DFT results

[WC] CoPt2Ni (space group P3m1), +3% biaxial strain in the (0001) plane: magnetic moment = 0.83 μB per atom
[WC] Co3Ni4Ag intermetallic (space group P2/m): magnetic moment = 0.96 μB per atom
[GGA-PBE] Co3Au intermetallic (space group Pm-3m), +4.5% uniaxial strain along [111]: magnetic moment = 1.30 μB per atom
[r2SCAN+rVV10] MnFeTe2 (space group P-3m1), +1% biaxial strain in the (0001) plane: magnetic moment = 1.26 μB per atom
[GGA-PBEsol] SnFe3Ge2 (space group P-6m2), spins alternating (0001) planes: magnetic moment = 0.00 μB per atom
[HSE06 hybrid DFT] neodymium lanthanum sulfide (NdLaS6), sheet: magnetic moment = 0.37 μB per atom
[PBE+U] BiMn2SbO6 (space group R3), +1.5% biaxial strain in the (0001) plane: magnetic moment = 0.80 μB per atom
[HSEsol] VHfZrNbO8 (space group I-4), at 1.5 GPa: magnetic moment = 0.17 μB per atom
[r2SCAN meta-GGA] MnCo7 intermetallic (space group P4/mmm): magnetic moment = 1.94 μB per atom
[GGA-PBE] BiVO4 (space group P-4m2), on the lattice of BiNbO4: magnetic moment = 0.02 μB per atom
[GGA-PBE] NiFe intermetallic (space group P2/m), +2.25% shear strain between [100] and [010]: magnetic moment = 1.63 μB per atom; vs measured: unstrained Fe0.5Ni0.5 (alloy, Fm-3m): saturation moment per atom 1.65 μB (magnetisation)
[GGA-PBE] H2InTiO4 (space group Pm): magnetic moment = 0.12 μB per atom